DFT-LDA run on hexagonal Te2Se (#186), ε_[1-100] = +1%, uniaxial finished: volume = 28.9 Å³ per atom
r2SCAN meta-GGA run on orthorhombic WScN3 (#40) finished: static permittivity = 26.8
GGA-PBEsol run on tetragonal Pt3Ru (#123) finished: density of states within about 0.2 eV of the Fermi level = 1.355 states/eV per atom, shear modulus (Hill average) = 119.6 GPa, Young's modulus (Hill average) = 316.9 GPa, elastic constant C11 = 469.4 GPa, elastic constant C12 = 196.1 GPa, elastic constant C13 = 240.5 GPa
DFT-LDA run on trigonal ZrTi2Sr3O9 (#164) finished: calculated smallest direct gap = 2.321 eV
PET-MAD-S 1.6 (machine-learned potential) run on trigonal Al3InP3As (#156) finished: energy of formation = -0.59 eV per atom
HISS+SOC run on tetragonal SnTiTe4 (#82) finished: calculated band gap = 0.72 eV
GGA-PBEsol run on hexagonal CdLiAs (#186) finished: shear modulus (Hill average) = 24.10 GPa, Young's modulus (Hill average) = 62.15 GPa, elastic constant C11 = 92.29 GPa, elastic constant C12 = 43.58 GPa, elastic constant C13 = 24.92 GPa, elastic constant C33 = 77.35 GPa
r2SCAN+D3(BJ)-ATM run on orthorhombic WMg2O5 (#63) finished: mean electron mass = 1.33 electron masses
HSE06 hybrid DFT run on tetragonal ZrCdAg2S4 (#121) finished: calculated band gap = 2.30 eV
HSE06 hybrid DFT run on monoclinic ThCs2Cl4IBr (#8) finished: lowest optical phonon at the zone centre (negative if imaginary) = 18.82 cm⁻¹
GGA-PBEsol run on Sn7C (P-43m), +3% shear strain between [001] and [110] finished: density of states within about 0.2 eV of the Fermi level = 0.371 states/eV per atom, energy relative to the unstrained cell = 1.627 meV/atom, shear stress = 0.601 GPa
OFR2 run on hexagonal Al3IrCa3Si2 (#189) finished: volume = 19.5 Å³ per atom
r2SCAN meta-GGA run on tetragonal InCu3Mg4 (#123) finished: energy of formation = -0.05 eV per atom
DFT-LDA run on monoclinic Ga2SrO4 (#5) finished: hole mass (harmonic mean over directions) = 1.247 m_e
GGA-PBEsol run on tetragonal AuPd2Sc3 (#123) finished: density of states within about 0.2 eV of the Fermi level = 0.748 states/eV per atom
mBEEF run on InAlPSb (P2221) finished: energy of formation = -0.31 eV per atom
PBE0 run on tetragonal ZnAu2SiTe4 (#121) finished: calculated band gap = 0.90 eV
vdW-DF-C09 run on orthorhombic CdP2 (#33) finished: energy of formation = -0.06 eV per atom
r2SCAN+rVV10 run on rhombohedral Ga2Se2Te (#166) finished: density of states within about 0.2 eV of the Fermi level = 0.256 states/eV per atom
GGA-PBEsol run on rhombohedral Au4PdY (#160) finished: calculated band gap = 0.00 eV
GGA-PBEsol run on monoclinic VYO4 (#13), lattice parameters set to InVO4 values finished: mean distance to the nearest neighbour = 1.807 Å, mean distance from the Y site to its 6 nearest neighbours = 2.277 Å
HSE06 hybrid DFT run on Cs2KRbAgAuP2 (P1) finished: calculated band gap = 1.55 eV
SevenNet-0 (machine-learned potential) run on Zn2SiO4 phase II finished: volume = 11.8 Å³ per atom [experimental value: Zn2SiO4 (R-3): volume 12.46 Å³/atom (diffraction)]
HSE06 hybrid DFT run on monoclinic RhTi (#10) finished: energy of formation = -0.93 eV per atom [experimental value: RhTi (phase not stated): formation enthalpy -143 kJ/mol, or -0.741 eV/atom (calorimetry at 1400 K, high-temperature mixing calorimetry)]
HSE06 hybrid DFT run on Ca8Cu3Ag (P422) finished: energy of formation = -0.08 eV per atom
LC-ωPBE+SOC run on cubic BiAgSrBa (#216) finished: volume = 34.5 Å³ per atom
HSE06 hybrid DFT run on rhombohedral BaClBr (#166) finished: calculated smallest direct gap = 6.310 eV
optB88-vdW run on rhombohedral MgBaTe2 (#166) finished: volume = 34.6 Å³ per atom
r2SCAN meta-GGA run on cubic Ni2ZrMg (#225) finished: lattice constant a = 6.208 Å, density = 6.465 g/cm³, mean distance to the nearest neighbour = 2.688 Å
r2SCAN meta-GGA run on orthorhombic CN (#58), (010) biaxial strain, ε = +1% (remark: without LO-TO splitting) finished: top optical phonon = 1329 cm⁻¹ [experimental value: unstrained CN (Pbca): highest zone-centre phonon 2340 cm⁻¹ (20 K, Raman spectroscopy)]
r2SCAN meta-GGA run on orthorhombic CuScBaTe3 (#63) finished: calculated band gap = 0.48 eV
r2SCAN meta-GGA run on tetragonal BiZrLa (#129) finished: calculated band gap = 0.00 eV